Calculated properties

r2SCAN+D3(BJ)-ATM gives intermetallic MgPd6Ag5 (Cmmm) a calculated E_gap of 0.0 eV.
LDA gives intermetallic Mg3NiPd2Ga3 (P-62m) a calculated E_gap of 0.0 eV.
HSE12s gives the (10-10) face of RuB (ruthenium boride) (P63/mmc) (7.4 Å film) a calculated E_gap of 0.0 eV.
HSE predicts that the (001) face of In2BiTe (indium bismuth telluride) (Cmcm) (15.3 Å film) has a calculated E_gap of 0.0 eV.
HSE12 predicts that the (100) face of intermetallic MnCo4Ni4 (I4/mmm) (7.4 Å film) has a calculated E_gap of 0.0 eV.
r²SCAN gives the (0001) face of intermetallic MnAu3 (P63/mmc) (11.7 Å film) (remark: not the ground state) a calculated E_gap of 0.0 eV.
r2SCAN+rVV10 predicts that the (11-20) face of In4PAsSb2 (P3m1) (4.4 Å film) has a calculated E_gap of 1.8 eV.
HSE predicts that ThAsS (P4/nmm) has a calculated E_gap of 0.0 eV.
r2SCAN-L gives AuGaSe2 (I-42m) a calculated E_gap of 1.4 eV.
HISS gives the (11-20) face of ZnCaAsH (R-3m) (6.1 Å film) a calculated E_gap of 1.9 eV.
HSE predicts that Al8AsP3Sb4 (C2) has a calculated E_gap of 1.8 eV.
MS1 predicts that intermetallic ZrNb5Ir2 (P-4m2) has a calculated E_gap of 0.0 eV.
HSE06+D3 predicts that a 2D sheet of Bi2SSeI2 (Pm) (1 layer) has a calculated E_gap of 2.3 eV.
r²SCAN gives intermetallic CaZnSn (Cmc21) a calculated E_gap of 0.0 eV.
B1WC predicts that Cu2CdSnSe4 (copper cadmium tin selenide) (Fmm2) has a calculated E_gap of 0.6 eV. When Cu2CdSnSe4 (I-42m) is measured, the band gap is 0.9 eV.
HSE predicts that monoclinic Mo2HfO8 (C2/c) has a calculated E_gap of 4.4 eV.
HISS predicts that the (010) face of intermetallic Ni3Cu (C2/m) (3.7 Å film) has a calculated E_gap of 0.0 eV.
evGW0@r2SCAN predicts that the (100) face of GeO2 (Pnma) (7.2 Å film) has a calculated E_gap of 5.8 eV. As measured, bulk GeO2 (rutile, P42/mnm) has a band gap of 4.68 eV (10 K, optical absorption).
r²SCAN predicts that intermetallic TiPd2Zn3 (P4mm) has a calculated E_gap of 0.0 eV.
r²SCAN predicts that KCaBiI6 (potassium calcium bismuth iodide) (P312) has a calculated E_gap of 3.2 eV.
HSEsol gives Ti2PdCu2 (P4/nmm) a calculated E_gap of 0.0 eV.
HSE predicts that the (100) face of intermetallic Sc2AgGa2 (P4/mbm) (6.7 Å film) has a calculated E_gap of 0.0 eV.
TASK gives MnSnSe4 (manganese tin selenide) (P2/m) a calculated E_gap of 0.0 eV.
DD-r2SCANH gives SbSeCl (P21/m) a calculated E_gap of 1.6 eV.
HSE predicts that SrPbZn2O2S2 (P3m1) has a calculated E_gap of 3.3 eV.
HSE predicts that the (10-10) surface of HfCoAl (P-62m) (17.7 Å film) has a calculated E_gap of 0.0 eV.
PBEsol+D3(BJ) gives a 2D sheet of SbP (R3m) (2 layers) a calculated E_gap of 0.0 eV.
HSE12s gives NbInS2 (niobium indium sulfide) (P-6m2) a calculated E_gap of 0.0 eV.
B1WC predicts that Ca4NiS6 (calcium nickel sulfide) (R-3c) has a calculated E_gap of 1.2 eV.
r²SCAN gives NbV4Mn5 (P4/mmm) a calculated E_gap of 0.0 eV.
r2SCAN+D3(BJ) predicts that the (001) face of intermetallic Sr2Sn (Pnma) (15.0 Å film) has a calculated E_gap of 0.3 eV.
r2SCAN+rVV10 gives the (100) surface of KAg2PSe4 (I-42m) (10.3 Å film) a calculated E_gap of 1.2 eV.